r2SCAN meta-GGA run on Au1 Co1 Ru6 [Pm3̄] finished: heat of formation = 0.54 eV/atom
DFT (PBEsol) run on Ba1 O6 Sr1 Ta1 Zr1 [P4/nmm] finished: average volume per atom = 13.8 A^3/atom
MACE-MPA-0 (machine-learned potential) run on Ba3 Ni2 O6 [I4/mmm] finished: average volume per atom = 15.9 A^3/atom
HSE06 hybrid DFT run on Nb1 Te4 Ti2 [C2/m], +2.25% (001) biaxial strain finished: calculated E_gap = 0.00 eV
r2SCAN meta-GGA run on ScPd2Ga4 [R-3m] finished: B0 = 113 GPa
r2SCAN+D3(BJ)-ATM run on Hf4ZrSSe9 [P3m1] finished: average volume per atom = 25.2 A^3/atom
PBEsol+U run on HgMg7S6Se2 [P3m1] finished: average volume per atom = 23.8 A^3/atom
DFT-LDA run on Br3 I1 [P1̄], 4 GPa finished: harmonic mean of the directional hole effective masses = 1.657 mₑ
HSE06 hybrid DFT run on Ba3 Ge1 O1 [Pnma], [001]–[100] shear strain: +2.4% finished: calculated E_gap = 0.67 eV; vs experiment: Ba3 Ge1 O1 (Pnma): optical gap 0.58 eV (at an unstated temperature, by diffuse reflectance, on a polycrystal)
PET-OMat-S (machine-learned potential) run on Ba2IrCuAl4 [Amm2], +2.4% biaxial strain in the (100) plane finished: average volume per atom = 24.8 A^3/atom
vdW-DF-C09 run on C1 Hf2 N1 Nb2 [P3m1], constrained to the Ti₂Nb₂CN lattice finished: calculated E_gap = 0.00 eV
r2SCAN meta-GGA run on Pd1 Te2 [Pa3̄], 4 GPa finished: optical reflectivity at a wavelength of 589 nm = 59.54 %, real refractive index (589 nm) = 2.460, imaginary refractive index (589 nm) = 3.514, imaginary refractive index (193 nm) = 1.561
DFT (PBEsol) run on Al1 O8 Ta2 Ti1 [P2] finished: DOS within ~0.4 eV of EF = 0.320 states/eV per atom, near-EF spin polarization = 56.09 %, largest atomic spin magnetic moment = 0.625 Bohr magnetons
RPA@r2SCAN run on Co1 V8 [I4/mmm] finished: heat of formation = -0.06 eV/atom
DFT (PBEsol) run on Ag1 Ba1 Cu1 Sb2 [P4/nmm] finished: lowest q = 0 optical phonon frequency ν_opt (minus sign if imaginary) = 33.04 cm^-1
AM05 run on Fe1 Ni3 [Pmmn] finished: DOS within ~0.2 eV of EF = 0.891 states/eV per atom, near-EF spin polarization = -60.38 %, largest atomic spin magnetic moment = 2.703 Bohr magnetons; vs experiment: Fe0.25Ni0.75 (Pm-3m): ordered moment 3.1 μB (single crystal, for Fe, 300 K, atomically ordered, neutron scattering)